Compound & Space group & Case & Functional & Remark & Result & experiment \\
\hline
cubic Sn$_3$SiGe$_4$ & P$\bar{4}$3m, cubic & +1.6% biaxial strain in the (001) plane & PET-MAD-S 1.6 (machine-learned potential) & - & mean atomic volume 27.3 Å³/atom & - \\
rhombohedral MoAsI & R3m, rhombohedral & - & DFT-LDA & - & mean atomic volume 21.2 Å³/atom & - \\
monoclinic Ga$_3$AsP$_2$O$_{12}$ & C2, monoclinic & -0.8% biaxial strain in the (100) plane & DFT (r2SCAN) & without LO-TO splitting & maximum zone-center phonon frequency (no LO-TO splitting) 1185 cm-1 & - \\
zinc-blende gallium(III) arsenide & - & -2% biaxial strain in the (001) plane & DFT (PBEsol) & - & directional harmonic mean hole mass ⟨1/m$_h$*⟩⁻¹ 0.069 m₀; strain energy E$_s$ 6.788 meV/atom; ⟨σ$_∥$⟩ (tension positive) -2.402 GPa & unstrained GaAs (F-43m): hole mass 0.5 m_e (298 K) \\
rhombohedral SiGe & R$\bar{3}$m, rhombohedral & - & HSE06@PBE & - & computed lowest direct band-gap energy E$_{dir}$ 1.125 eV & - \\
monoclinic Mg$_2$GeSiN$_4$ & Pc, monoclinic & - & DFT-LDA & - & shortest Si–X distance (X in the first shell) 1.740 Å; maximum distance from Si to its first-shell neighbors 1.765 Å & - \\
kappa-Fe3AlC & Pm-3m & - & DFT (PBEsol) & - & minimum optical phonon frequency ω$_{min}$ at the Γ point (imaginary modes negative) 167.8 cm-1 & - \\
tetragonal Ge$_2$CO$_2$ & I$\bar{4}$m2, tetragonal & -2.4% biaxial strain in the (001) plane & DFT-LDA & - & mean atomic volume 11.2 Å³/atom & - \\
rock-salt zinc(II) oxide & Fm$\bar{3}$m, cubic & +1% biaxial strain in the (001) plane, other dimensions held & PET-MAD-S 1.6+D3(BJ) (machine-learned potential) & without LO-TO splitting & maximum zone-center phonon frequency (no LO-TO splitting) 270 cm-1 & ZnO (P63mc): highest zone-centre phonon 552 cm⁻¹ (the silent B1 mode, at 10 K, by inelastic neutron scattering, on a single crystal) \\
monoclinic PdAuSn$_6$Bi$_2$ & P2, monoclinic & -1.2% biaxial strain in the (100) plane & rev-vdW-DF2 & doubtful & electronic DOS in a window of about ±0.2 eV centered on the Fermi energy 0.386 states/eV per atom & - \\
trigonal WVS₃Se & P3m1 & - & PW91 & - & electronic DOS in a window of about ±0.2 eV centered on the Fermi energy 0.330 states/eV per atom; electron spin polarization in an energy window around E$_F$ -47.92 %; highest spin magnetic moment among all atomic sites 0.721 μ_B & - \\
Al2B2N3P & P-6m2 & - & DFT-LDA & - & m$_e$* 0.20 m₀ & - \\
monoclinic In$_3$GaN$_4$ & Pm, monoclinic & -0.8% uniaxial strain along [010] & DFT (PBEsol) & - & mean atomic volume 14.3 Å³/atom & - \\
Al4N2PAs & I-42m & - & PET-OMAD-S (machine-learned potential) & - & mean atomic volume 15.2 Å³/atom & - \\
InGa3O6 & R3 & - & HSE06@PBE & - & computed band gap 4.06 eV & (In0.25Ga0.75)2O3 (alloy): band gap 4.55 eV (PLD film) \\
tetragonal Cs$_2$BaV$_4$O$_{12}$ & P4/mmm, tetragonal & - & DFT (PBEsol) & - & computed band gap 2.71 eV & - \\
rhombohedral Tl$_3$SbS$_3$ & R3m, rhombohedral & +6.75% shear strain between [0001] and [1-100] & DFT (PBEsol) & - & average nearest-neighbor distance 2.677 Å; shortest S–X distance (X in the first shell) 2.454 Å; maximum distance from S to its first-shell neighbors 2.458 Å & - \\
tetragonal Al$_2$PSb & P4/mmm, tetragonal & - & SevenNet-0 (machine-learned potential) & - & mean atomic volume 20.1 Å³/atom & - \\
BaHfNi4Al6 & P6/mmm & - & SevenNet-0 (machine-learned potential) & - & minimum optical phonon frequency ω$_{min}$ at the Γ point (imaginary modes negative) -47.55 cm-1 & - \\
orthorhombic AlB$_3$N$_4$ & Imm2, orthorhombic & - & GFN1-xTB (tight binding) & doubtful: it relaxed to a cell whose proportions differ from the given one's by over 8% & mean atomic volume 11.6 Å³/atom & - \\
AlB6N7 & Fmm2 & - & GFN1-xTB (tight binding) & - & mean atomic volume 10.2 Å³/atom & - \\
tetragonal Mn$_2$NiZn & P4/mmm, tetragonal & - & r²SCAN+rVV10 & - & net magnetization 2.12 μ_B/atom & - \\
orthorhombic RbB$_3$C$_5$ & Amm2, orthorhombic & - & DFT (PBEsol) & - & formation energy per atom 0.16 eV atom⁻¹ & - \\
trigonal LaSc$_2$N$_3$ & P$\bar{3}$m1, trigonal & - & DFT (PBEsol) & - & computed band gap 0.00 eV & - \\
tetragonal HfNbTi$_2$O$_8$ & P422, tetragonal & -2.4% biaxial strain in the (100) plane & DFT (PBEsol) & - & net magnetization 0.08 μ_B/atom & - \\
monoclinic LiAgF$_2$ & Cm, monoclinic & -0.8% uniaxial strain along [100] & DFT (PBEsol) & - & mean atomic volume 11.5 Å³/atom & - \\
rhombohedral zinc germanium nitride (ZnGeN$_2$) & R3m, rhombohedral & - & DFT (PBEsol) & - & formation energy per atom -0.12 eV atom⁻¹ & - \\
SnSi5C6 & P3m1 & +2.4% biaxial strain in the (0001) plane, other dimensions held & GLLB-SC & - & directional harmonic mean hole mass ⟨1/m$_h$*⟩⁻¹ 0.700 m₀ & - \\
trigonal silicon carbide (SiC) & P3m1, trigonal & - & DFT-LDA & - & mean atomic volume 10.5 Å³/atom & SiC (R3m): volume 10.33 Å³/atom (diffraction) \\
trigonal Ti₄SSeTe₆ & P3m1 & - & rev-vdW-DF2 & doubtful & electronic DOS in a window of about ±0.4 eV centered on the Fermi energy 0.635 states/eV per atom & - \\
monoclinic BiSbS$_3$ & C2, monoclinic & +3.6% biaxial strain in the (100) plane, other dimensions held & DFT (PBE) & - & directional harmonic mean hole mass ⟨1/m$_h$*⟩⁻¹ 1.224 m₀; strain energy E$_s$ 7.414 meV/atom; ⟨σ$_∥$⟩ (tension positive) 1.173 GPa & - \\
orthorhombic Y$_2$GaSn$_2$Bi & Amm2, orthorhombic & - & PET-OMAD-S (machine-learned potential) & - & Hill-averaged shear modulus G$_H$ 19.49 GPa; VRH-averaged elastic modulus E 52.85 GPa; Poisson's ratio from the Hill-averaged bulk and shear moduli 0.356; polycrystalline P-wave velocity 3.396 km/s; polycrystalline shear wave velocity 1.605 km/s; Debye temperature Θ$_D$ from the average sound velocity 183.0 K & - \\